{"formula": "CsRb3H4Se4", "sg": "P1", "xc": "r²SCAN", "energy of formation [eV/atom]": -0.8}
{"formula": "SnGe3Si6", "sg": "I-4m2", "case": "-3% uniaxial strain along [110], other dimensions held", "xc": "GFN1-xTB (tight binding)", "lowest optical phonon at the zone centre (negative if imaginary) [cm⁻¹]": 24.41}
{"formula": "FePd2Cu", "sg": "P4/mmm", "case": "+1.5% uniaxial strain along [001], other dimensions held", "xc": "rev-vdW-DF2", "net moment [μB/atom]": 0.9}
{"formula": "monoclinic zirconia", "xc": "vdW-DF", "calculated band gap [eV]": 3.7, "lab value": "band gap 5.3 eV"}